Computed values

An ultrathin sheet of Ge5SiAsP5 was studied in PBEsol (remark: doubtful), where its VBM depth below vacuum equals 5.58 eV.
Within r²SCAN+rVV10, an ultrathin sheet of W2S3Se (Pm, #6) (2-layer stack) (remark: doubtful) is found to have a VBM depth below vacuum of 5.04 eV.
a Na3Ag2Cl5(100) slab (C2/m, #12) (t_film = 5.7 Å) was studied in PBE, where its VBM depth below vacuum equals 6.17 eV.
In experiments on WS2 (R3m), the ionisation energy is 5.74 eV (film, 1 layer). An ultrathin sheet of 3R-tungsten(IV) sulfide (R3m, #160) (1 monolayer) was studied in LDA, where its VBM depth below vacuum equals 5.94 eV.
An ultrathin sheet of 2H-WSSe (P63mc, #186) (2-layer stack) was studied in PBE (remark: doubtful), where its VBM depth below vacuum equals 4.25 eV.
Within PBEsol, a (100) film of HfO2 (about 10 Å thick, with Se for the outermost O) is found to have a VBM depth below vacuum of 5.71 eV.
The (100) surface of Cd4ZnTe5 (Imm2) (4.6 Å film) was studied in LDA, where its VBM depth below vacuum equals 5.57 eV.
Within HSE06@PBE, the (010) surface of SnSiO4 (Cmmm) (13.0 Å film) is found to have a VBM depth below vacuum of 8.62 eV.
Within HSE06@PBE, a GeSi2N4(010) slab (P21/m, #11) (t_film = 7.4 Å) is found to have a VBM depth below vacuum of 6.71 eV.
a Cd3ZnTe4(010) slab (Cm, #8) (t_film = 9.0 Å) was studied in r²SCAN, where its VBM depth below vacuum equals 5.62 eV.
A sheet of Sb2O2BrI (P4mm) (1 layer) was studied in HSE06 (remark: doubtful), where its VBM depth below vacuum equals 6.88 eV.
Within rev-vdW-DF2, an ultrathin sheet of lead monoselenide (Cmcm, #63) (3-layer stack) is found to have a VBM depth below vacuum of 4.63 eV.
Within r²SCAN, a Na3PN2O6(010) slab (Imm2, #44) (t_film = 15.7 Å) is found to have a VBM depth below vacuum of 5.56 eV.
The (11-20) surface of SnGe2SeTe2 (P3m1) (4.2 Å film) was studied in PBE, where its VBM depth below vacuum equals 4.77 eV.
The (100) surface of rutile GeO2 (P42/mnm) (9.0 Å film) was studied in PBE, where its VBM depth below vacuum equals 8.34 eV.
In experiments on SiO2 (amorphous), the ionisation energy is 9.4 eV. The (0001) surface of α-quartz SiO2 (P3221) (5.4 Å film) was studied in r²SCAN, where its VBM depth below vacuum equals 8.59 eV.
Within r²SCAN, a sodium bismuth disulfide(11-20) slab (R-3m, #166) (t_film = 8.1 Å) is found to have a VBM depth below vacuum of 4.94 eV.
The (001) surface of ZrGeO4 (I41/a) (5.3 Å film) was studied in PBE, where its VBM depth below vacuum equals 7.36 eV.
Within PBEsol, the (010) surface of In3Al2As4Sb (Cm) (4.3 Å film) is found to have a VBM depth below vacuum of 5.24 eV.
a MgZnO2(11-20) slab (R-3m, #166) (t_film = 4.5 Å) was studied in PBE, where its VBM depth below vacuum equals 3.94 eV.
Within MS2, a theta-aluminum(III) oxide(100) slab (C2/m, #12) (t_film = 5.8 Å) is found to have a VBM depth below vacuum of 7.12 eV.
A sheet of LiOH (P4/nmm) (3 layers) was studied in r²SCAN+D3(BJ), where its VBM depth below vacuum equals 5.25 eV.
Within PBE, a film with its surfaces parallel to the (10-10) planes of zinc monoxide (ca. 11 Å thick) is found to have a VBM depth below vacuum of 5.82 eV.
an InBP2(11-20) slab (R3m, #160) (t_film = 7.3 Å) was studied in r²SCAN+rVV10, where its VBM depth below vacuum equals 5.20 eV.
a delafossite LaCuO2(11-20) slab (t_film = 3.9 Å) was studied in LDA, where its VBM depth below vacuum equals 4.50 eV.
Within PBE+D3(BJ), an ultrathin sheet of WMoSe4 (Cm, #8) (1 monolayer) is found to have a VBM depth below vacuum of 5.18 eV.
Within PBE+D3(BJ), an ultrathin sheet of germanium disulphide (P42/nmc, #137) (4-layer stack) is found to have a VBM depth below vacuum of 5.63 eV.
a rock salt magnesium monosulfide(110) slab (Fm-3m, #225) (t_film = 9.2 Å) was studied in PBEsol, where its VBM depth below vacuum equals 4.95 eV.
Within WC, a zinc blende boron monophosphide(110) slab (F-43m, #216) (t_film = 11.3 Å) is found to have a VBM depth below vacuum of 5.39 eV.
Within LDA, a sheet of B2CSe (remark: doubtful) is found to have a VBM depth below vacuum of 4.56 eV.
Within RPBE, an YSc2InN4(100) slab (I4/mmm, #139) (t_film = 4.6 Å) is found to have a VBM depth below vacuum of 3.07 eV.
Within r²SCAN, an ultrathin sheet of orthorhombic palladium disulfide (1 monolayer) is found to have a VBM depth below vacuum of 5.81 eV.